{"formula": "orthorhombic SiO2", "sg": "C2221", "case": "+2% uniaxial strain along [001]", "xc": "DFT-r2SCAN", "mean atomic volume [Å3/atom]": 15.3, "measured": "unstrained SiO2 (C2221): volume = 15.08 Å³/atom (diffraction)"}
{"formula": "Heusler FeCo2Ge", "case": "at 7.5 GPa", "xc": "DFT-PBE", "mean atomic volume [Å3/atom]": 11.4}
{"formula": "tetragonal Ba2HfPbO6", "sg": "P4/mmm", "xc": "DFT-PBE", "mean atomic volume [Å3/atom]": 15.6}
{"formula": "BaSrCl4", "sg": "P4/mmm", "xc": "TPSS", "mean atomic volume [Å3/atom]": 31.3}
{"formula": "rock-salt InN", "xc": "DFT-r2SCAN", "mean atomic volume [Å3/atom]": 12.6, "measured": "InN (P63mc): volume = 15.39 Å³/atom (diffraction)"}
{"formula": "W2IrPt", "sg": "Pmm2", "case": "+2% uniaxial strain along [010]", "xc": "MACE-MPA-0 (machine-learned potential)", "mean atomic volume [Å3/atom]": 15.4}
{"formula": "Nb3SnS8", "sg": "P-4m2", "xc": "DFT-PBE", "mean atomic volume [Å3/atom]": 19.8}
{"formula": "lanarkite (Pb2SO5)", "case": "-2% uniaxial strain along [010]", "xc": "DFT-PBE", "mean atomic volume [Å3/atom]": 16.5, "measured": "unstrained Pb2SO5 (C2/m): volume = 15.39 Å³/atom (diffraction)"}
{"formula": "orthorhombic Li2CdFeF7", "sg": "Ima2", "xc": "PBE+U", "mean atomic volume [Å3/atom]": 13.9}
{"formula": "tetragonal InLiO", "sg": "P4/mmm", "case": "+0.8% biaxial strain in the (110) plane", "xc": "PET-MAD-S 1.6 (machine-learned potential)", "mean atomic volume [Å3/atom]": 13.4}
{"formula": "cubic Ni3ZnO4", "sg": "Pm-3n", "xc": "rigid-ion Morse (force field)", "mean atomic volume [Å3/atom]": 11.0}
{"formula": "orthorhombic ZrMoSiGe", "sg": "Pmmm", "xc": "DFT-r2SCAN", "mean atomic volume [Å3/atom]": 16.6}
{"formula": "hexagonal RePt9", "sg": "P-6m2", "case": "at 12 GPa", "xc": "GFN1-xTB (tight binding)", "remark": "doubtful: it relaxed to a cell whose proportions differ from the given one's by over 8%", "mean atomic volume [Å3/atom]": 16.4}
{"formula": "tetragonal Fe4Co3Pt", "sg": "P4/mmm", "case": "-2% biaxial strain in the (100) plane", "xc": "DFT-PBE", "mean atomic volume [Å3/atom]": 12.1}
{"formula": "orthorhombic Mo2RhPt", "sg": "Pmm2", "case": "-1.6% biaxial strain in the (100) plane", "xc": "MACE-MPA-0 (machine-learned potential)", "mean atomic volume [Å3/atom]": 14.8}
{"formula": "ZrPtSi2", "sg": "Pmn21", "xc": "rVV10", "mean atomic volume [Å3/atom]": 16.2}
{"formula": "spinel LiTi2S4", "xc": "DFT-PBEsol", "mean atomic volume [Å3/atom]": 18.0}
{"formula": "cubic BiSn", "sg": "Fm-3m", "xc": "PET-OMAD-S (machine-learned potential)", "mean atomic volume [Å3/atom]": 30.6}
{"formula": "monoclinic Ru2Rh", "sg": "C2/c", "xc": "PET-MAD-S 1.6 (machine-learned potential)", "mean atomic volume [Å3/atom]": 13.6}
{"formula": "tetragonal MnFePd2", "sg": "I-4m2", "xc": "PET-OMat-S (machine-learned potential)", "remark": "not the ground state", "mean atomic volume [Å3/atom]": 14.4}
{"formula": "cubic Li2AgBi", "sg": "Pm-3m", "xc": "DFT (LDA)", "mean atomic volume [Å3/atom]": 17.8, "measured": "Li2AgBi (F-43m): volume = 19.10 Å³/atom (diffraction)"}
{"formula": "HfMo3N4", "sg": "C2/m", "case": "+3.6% uniaxial strain along [100]", "xc": "MACE-MPA-0 (machine-learned potential)", "mean atomic volume [Å3/atom]": 10.8}
{"formula": "rhombohedral In4GaSb5", "sg": "R3m", "xc": "PET-OMAD-S (machine-learned potential)", "mean atomic volume [Å3/atom]": 33.4}
{"formula": "tetragonal CoCu2Al", "sg": "P4mm", "xc": "DFT-PBE", "mean atomic volume [Å3/atom]": 12.0}